At the SevenNet-0 (machine-learned potential) level, o-hafnium oxide in Pca21 ((001) plane strained biaxially by +2%, remaining dimensions unchanged) shows a total energy per atom referenced to zero strain of 12.32 meV atom⁻¹ and a ⟨σ_∥⟩ (tension positive) of 7.724 GPa.
At the AM05 level, thortveitite-type manganese pyrophosphate (+1% (100) biaxial strain) shows a highest spin magnetic moment among all atomic sites of 4.596 μ_B, a total energy per atom referenced to zero strain of 1.384 meV atom⁻¹ and a ⟨σ_∥⟩ (tension positive) of 1.926 GPa.
According to CHGNet 0.3.0 (machine-learned potential), Sn3SiO8 in P2/m (pressurized to 10 GPa) has a mean atomic volume of 11 Å^3/atom.
Experiment gives LaS (Fm-3m) a volume of 24.24 Å³/atom (diffraction). According to GGA-PBE, rock-salt LaS in Fm-3m has a mean atomic volume of 26 Å^3/atom.
At the GGA-PBE level, AlCu in P4/nmm shows a density of states within about 0.2 eV of the Fermi energy of 0.369 states/eV per atom, an average band velocity magnitude at E_F of 8.925 10⁵ m/s, a polarization-averaged intraband plasma energy of 8.616 eV, an unscreened plasma energy in the basal plane of 8.722 eV, an ω_p ∥ c of 8.398 eV and an orientation-averaged ρλ product of 7.319 10⁻¹⁶ Ω m².
At the GGA-PBEsol level, CaPbF4 in R-3m (-2% (0001) biaxial strain) shows a lowest q = 0 optical phonon frequency ν_opt (minus sign if imaginary) of 89.84 1/cm, an average electronic part of the relative permittivity of 2.918, an isotropically averaged refractive index n(λ → ∞) of 1.708 and a n_e − n_o of -0.018.
At the GGA-PBEsol level, Al4P3As in Amm2 shows a reciprocal of the direction-averaged inverse hole effective mass of 0.318 m_e, a shear modulus (VRH average) of 44.22 GPa, a Hill Young's modulus E_H of 112.7 GPa, a ν_H of 0.274 and an empirical Vickers hardness estimate of 6.677 GPa.
Measurements on TiO2 (I41/amd) find a band gap of 3.21 eV (anatase, powder, UV-vis diffuse reflectance). According to GGA-PBE, anatase titanium dioxide has a calculated band gap of 2.2 eV.
At the MACE-MPA-0 (machine-learned potential) level, Fe2PtNi in R3m shows a shear modulus (VRH average) of 48.79 GPa, a Hill Young's modulus E_H of 133.7 GPa, a C11 of 283.1 GPa, a C12 of 133.6 GPa, a C13 of 108.7 GPa and a C33 of 275.2 GPa.
At the GGA-PBE level, PbSi2Ge3 in Cm shows a mean atomic volume of 25 Å^3/atom.
At the GGA-PBEsol level, Cd3B2Ge3C2 in P-6m2 (pressurized to 4.5 GPa) shows a mean atomic volume of 15 Å^3/atom.
According to GGA-PBEsol, Ni2PAs in P-6m2 (+1% (0001) biaxial strain) has an ε_zz (z normal to the (0001) plane) of -0.887 %.